Calculated properties

Calculations on a freestanding sheet of ZrMo2O8 (ΔL/L0 = +3.2% along the in-plane direction orthogonal to a shortest lattice vector, other dimensions clamped) with GGA-PBEsol yield a calculated band gap of 3.2 eV.
Calculations on cubic Ba2ZrTiO6 (space group Fm-3m) with HSE yield a calculated band gap of 3.9 eV. When Ba2ZrTiO6 (alloy, Pm-3m) is measured, the band gap is 3.3 eV (diffuse reflectance).
Calculations on monoclinic HfGeO4 (space group Pc) with r²SCAN yield a calculated band gap of 4.3 eV.
With AM05, we obtain for orthorhombic Au2O3 (space group Fdd2) (uniaxial ε_[001] = +2.4%, ε⊥ = 0) a calculated band gap of 0.7 eV.
With r²SCANh+D4, we obtain for hexagonal La2O3 (space group P6/mmm) (initial space group P-62m) a calculated band gap of 2.7 eV. When La2O3 (P-3m1) is measured, the band gap is 6.0 eV (indirect, approximate).
Calculations on In2Ga6Se5S3 (space group P3m1) with HSE06@PBE yield a calculated band gap of 1.4 eV.
Calculations on TiGeSi (space group F222) (+3% uniaxial strain along [001]) with r²SCAN yield a calculated band gap of 0.0 eV.
Calculations on YSc4InN6 (space group Cm) (-4.5% uniaxial strain along [010], other dimensions held) with DFT-LDA yield a calculated band gap of 0.3 eV.